{"formula": "TeO2", "sg": "C2", "case": "-1.5% biaxial strain in the (100) plane", "xc": "r2SCAN", "average volume per atom [Å³/atom]": 16, "measured": "unstrained TeO2 (P41212): volume = 14.66 Å³/atom (diffraction)"}
{"formula": "BiSb3Se4Te2", "sg": "Pm", "xc": "HSE06+D3(BJ)", "average volume per atom [Å³/atom]": 27}
{"formula": "Zr2RuIn", "sg": "P4/mmm", "xc": "HSE06", "average volume per atom [Å³/atom]": 20}
{"formula": "Ga2AlP3", "sg": "I-4m2", "xc": "PET-OMat-S (machine-learned potential)", "average volume per atom [Å³/atom]": 21}
{"formula": "CaAg3Ga", "sg": "I4mm", "xc": "MS1", "average volume per atom [Å³/atom]": 21}
{"formula": "Cu2GeSe3", "sg": "Cmc21", "xc": "PBEsol", "average volume per atom [Å³/atom]": 21, "measured": "Cu2GeSe3 (Cc): volume = 21.48 Å³/atom (293 K, diffraction)"}
{"formula": "AgAl4", "sg": "R-3m", "case": "-2% uniaxial strain along [11-20]", "xc": "HSEsol", "average volume per atom [Å³/atom]": 16}
{"formula": "HfTeH2", "sg": "R-3m", "xc": "r2SCAN+rVV10", "average volume per atom [Å³/atom]": 15}
{"formula": "TaW2Mo5", "sg": "I4/mmm", "xc": "EAM (force field)", "average volume per atom [Å³/atom]": 16}
{"formula": "InAlSb2", "sg": "R3m", "case": "-0.75% biaxial strain in the (0001) plane", "xc": "r2SCAN", "average volume per atom [Å³/atom]": 32}
{"formula": "Rb2Mg2AsSb", "sg": "P4mm", "xc": "r2SCAN", "average volume per atom [Å³/atom]": 31}
{"formula": "Mg2SSe", "sg": "P-4m2", "xc": "PBEsol", "average volume per atom [Å³/atom]": 24}
{"formula": "Bi3O4I", "sg": "P4/mmm", "xc": "r2SCAN+D4", "average volume per atom [Å³/atom]": 19}
{"formula": "Ag2In2TeSe3", "sg": "C2", "xc": "PBEsol", "average volume per atom [Å³/atom]": 29}
{"formula": "wurtzite CdS", "case": "at 1.5 GPa", "xc": "PBEsol", "average volume per atom [Å³/atom]": 24, "measured": "CdS (P63mc) at ambient pressure: volume = 25.12 Å³/atom (diffraction)"}
{"formula": "Cu3Te2", "sg": "P-3m1", "xc": "HISS", "average volume per atom [Å³/atom]": 20}
{"formula": "NbZrTi2N4", "sg": "Pmm2", "xc": "SevenNet-l3i5 (machine-learned potential)", "average volume per atom [Å³/atom]": 11}
{"formula": "alpha-GeTe", "case": "+2% uniaxial strain along [11-20]", "xc": "PET-OMAD-S (machine-learned potential)", "average volume per atom [Å³/atom]": 26, "measured": "unstrained GeTe (Fm-3m): volume = 27.27 Å³/atom (diffraction)"}
{"formula": "Mg2ZnCdTe4", "sg": "Pm", "case": "+2.4% biaxial strain in the (001) plane", "xc": "PBEsol", "average volume per atom [Å³/atom]": 33}
{"formula": "Ca2Sn3Zn", "sg": "P1", "xc": "PET-OMat-S (machine-learned potential)", "average volume per atom [Å³/atom]": 27}
{"formula": "CsPbBr3", "sg": "R-3c", "case": "-3% biaxial strain in the (0001) plane", "xc": "MACE-MPA-0+D3(BJ) (machine-learned potential)", "average volume per atom [Å³/atom]": 40, "measured": "unstrained CsPbBr3 (Pnma): volume = 39.83 Å³/atom (diffraction)"}
{"formula": "GaGeS", "sg": "R-3m", "xc": "optPBE-vdW", "average volume per atom [Å³/atom]": 23}
{"formula": "Zr2Ta5NbO12", "sg": "P1", "xc": "r2SCAN", "average volume per atom [Å³/atom]": 14}
{"formula": "In4Bi3P", "sg": "P-43m", "xc": "r2SCAN", "average volume per atom [Å³/atom]": 35}